Calculated properties

## BiCuSeO [No. 129], under biaxial strain of -3% in the (110) plane, other dimensions fixed
DFT-PBEsol results
remark: without LO-TO splitting
highest zone-center phonon: 466 cm⁻¹

## Ga$_{2}$NP [No. 156]
DFT-PBE results
lowest optical phonon at the zone centre (negative if imaginary): 91.73 cm⁻¹

## HfZrN2Br2, sheet, +6% uniaxial strain in its plane, at right angles to a shortest lattice vector
DFT (LDA) results
hole mass (harmonic mean over directions): 1.414 m_e
energy relative to the unstrained cell: 27.41 meV/atom
uniaxial stress, positive in tension: 7.948 N/m

## Al$_{3}$As$_{2}$Sb [No. 44], under biaxial strain of +2% in the (001) plane, other dimensions fixed
DFT-PBEsol results
remark: doubtful
mean electronic relative permittivity: 10.96

## Se [No. 55], under an applied pressure of 1 GPa
DFT (LDA) results
density of states within about 0.2 eV of the Fermi level: 0.478 states/eV per atom
mean Fermi velocity: 9.074 10⁵ m/s

## ordered Na$_{0.5}$Li$_{0.5}$Cl [No. 123]
DFT (LDA) results
electron effective mass: 0.40 electron masses

## Ir$_{3}$AgCu$_{4}$Al$_{8}$ [No. 8], (100) in-plane biaxial strain of +1%
PET-OMAD-S (machine-learned potential) results
volume: 14.9 Å³ per atom

## SrCaFeNbO₆ [F-43m, #216]
SCAN results
density of states within about 0.2 eV of the Fermi level: 0.386 states/eV per atom
spin polarisation near the Fermi level: -100 %
largest spin moment on one atom: 0.904 μB

## BeCd$_{3}$Zn$_{3}$Se$_{7}$ [No. 160]
PET-OMAD-S (machine-learned potential) results
elastic constant C44: 19.62 GPa
Poisson's ratio (Hill average): 0.330
longitudinal speed of sound in a polycrystal: 3.998 km/s
transverse speed of sound in a polycrystal: 2.013 km/s
elastic Debye temperature: 233.1 K

## face-centered cubic Ir, under an applied pressure of 4.5 GPa
RPBE results
volume: 14.5 Å³ per atom
measured: Ir (Fm-3m) at ambient pressure: volume = 14.15 Å³/atom (diffraction)

## Ti$_{3}$SnC$_{4}$ [No. 215]
r2SCAN+SOC results
formation energy: -0.06 eV per atom

## GdMoO4Cl [C2/m]
PBE+U results
lattice constant a: 10.37 Å
lattice constant b: 7.404 Å
lattice constant c: 6.968 Å
β of the conventional cell: 106.9 °

## YN [No. 129]
PET-MAD-S 1.6 (machine-learned potential) results
volume: 15.8 Å³ per atom
measured: YN (Fm-3m): volume = 14.65 Å³/atom (diffraction)

## PbZrO$_{3}$ [No. 62]
DFT-r2SCAN results
energy relative to the Pbam structure: 10.28 meV/atom

## TiNbGe$_{2}$ [No. 65], (001) in-plane biaxial strain of -1.5%
DFT-PBEsol results
volume: 15.8 Å³ per atom

## Na$_{3}$AsSe$_{3}$ [No. 198]
DFT-PBEsol results
electron effective mass: 1.82 electron masses

## NaAgCl$_{2}$ [No. 156]
MACE-MPA-0 (machine-learned potential) results
elastic constant C44: 3.56 GPa

## AlSiGeTaO8 [I-4m2], +0.5% biaxial strain in the (001) plane
DFT-r2SCAN results
volume: 10.1 Å³ per atom

## MgCd$_{2}$HgS$_{4}$ [No. 156]
HSE06@PBE results
calculated smallest direct gap: 1.694 eV

## Nb$_{2}$S$_{5}$ [No. 59], under an applied pressure of 4 GPa
DFT-PBEsol results
calculated band gap: 0.00 eV

## CrBO3 [R-3c]
DFT-PBEsol results
volume: 8.5 Å³ per atom
measured: volume = 8.59 Å³/atom (diffraction)

## W$_{4}$Mn [No. 166], under an applied pressure of 4.5 GPa
DFT-r2SCAN results
density of states within about 0.2 eV of the Fermi level: 0.971 states/eV per atom

## K2NiF4-type Sr$_{2}$RuO$_{4}$, under uniaxial strain of +2% in the [100] direction
DFT (LDA) results
magnetic moment: 0.00 μB per atom

## MnFe2Co2Ni7 [P-4m2]
vdW-DF-cx results
density of states within about 0.4 eV of the Fermi level: 0.910 states/eV per atom
spin polarisation near the Fermi level: -26.96 %
largest spin moment on one atom: 3.015 μB